First-principles data

Task: estimate the r2SCAN result for Sr2Zn(OH)6 (No. 14).
Answer: frequency-pressure slope of the highest phonon mode -8.0 cm-1/GPa, Grüneisen constant of the highest-frequency vibration -0.13, minimum of −∂ln ωi/∂ln V over modes with ωi ≥ 50 cm-1 -0.23 and K 60 GPa

Q: What does r2SCAN give for C14 Laves phase KAu2 (P63/mmc)?
A: The frequency-pressure slope of the highest phonon mode is 3.9 cm-1/GPa, the Grüneisen constant of the highest-frequency vibration is 1.50, the minimum of −∂ln ωi/∂ln V over modes with ωi ≥ 50 cm-1 is 0.4 and the K is 62 GPa.

Task: estimate the r2SCAN+rVV10 result for tetradymite-type Sb2Te2Se (R-3m).
Answer: frequency-pressure slope of the highest phonon mode 2.1 cm-1/GPa, Grüneisen constant of the highest-frequency vibration 0.33, minimum of −∂ln ωi/∂ln V over modes with ωi ≥ 50 cm-1 0.0 and K 28 GPa
In the lab, it shows a bulk modulus of 44 GPa (powder, high-pressure X-ray diffraction).

Task: estimate the r2SCAN result for Rb2PtF6 (No. 164).
Answer: frequency-pressure slope of the highest phonon mode 5.7 cm-1/GPa, Grüneisen constant of the highest-frequency vibration 0.28, minimum of −∂ln ωi/∂ln V over modes with ωi ≥ 50 cm-1 0.15 and K 29 GPa

Q: What does r2SCAN give for ZrTi3N4 (Pm-3m)?
A: The frequency-pressure slope of the highest phonon mode is 3.9 cm-1/GPa, the Grüneisen constant of the highest-frequency vibration is 1.73, the minimum of −∂ln ωi/∂ln V over modes with ωi ≥ 50 cm-1 is 1.24 and the K is 280 GPa.

Q: What does r2SCAN give for TiP2S6 (Fdd2)?
A: The frequency-pressure slope of the highest phonon mode is 12.0 cm-1/GPa, the Grüneisen constant of the highest-frequency vibration is 0.21, the minimum of −∂ln ωi/∂ln V over modes with ωi ≥ 50 cm-1 is -0.2 and the K is 11 GPa.

Q: What does r2SCAN+U give for tapiolite-(Mn) (MnTa2O6)?
A: The frequency-pressure slope of the highest phonon mode is 4.4 cm-1/GPa, the Grüneisen constant of the highest-frequency vibration is 0.97, the minimum of −∂ln ωi/∂ln V over modes with ωi ≥ 50 cm-1 is -5.8 and the K is 195 GPa.

Task: estimate the r2SCAN+rVV10 result for ZrSnS3 (No. 62).
Answer: frequency-pressure slope of the highest phonon mode 5.6 cm-1/GPa, Grüneisen constant of the highest-frequency vibration 0.51, minimum of −∂ln ωi/∂ln V over modes with ωi ≥ 50 cm-1 -0.91 and K 30 GPa

Q: What does r2SCAN give for GdPt2Si2 (No. 129)?
A: The frequency-pressure slope of the highest phonon mode is 5.8 cm-1/GPa, the Grüneisen constant of the highest-frequency vibration is 2.45, the minimum of −∂ln ωi/∂ln V over modes with ωi ≥ 50 cm-1 is 1.6 and the K is 164 GPa.

Q: What does r2SCAN give for Dy3GaO6 (No. 36)?
A: The frequency-pressure slope of the highest phonon mode is 3.5 cm-1/GPa, the Grüneisen constant of the highest-frequency vibration is 0.81, the minimum of −∂ln ωi/∂ln V over modes with ωi ≥ 50 cm-1 is 0.5 and the K is 156 GPa.

Task: estimate the r2SCAN result for ordered CoGa0.75Al0.25 (No. 123).
Answer: frequency-pressure slope of the highest phonon mode 3.4 cm-1/GPa, Grüneisen constant of the highest-frequency vibration 1.65, minimum of −∂ln ωi/∂ln V over modes with ωi ≥ 50 cm-1 1.6 and K 185 GPa

Task: estimate the r2SCAN result for Li10B14O25Cl2 (No. 196).
Answer: frequency-pressure slope of the highest phonon mode 6.7 cm-1/GPa, Grüneisen constant of the highest-frequency vibration 0.52, minimum of −∂ln ωi/∂ln V over modes with ωi ≥ 50 cm-1 0.05 and K 107 GPa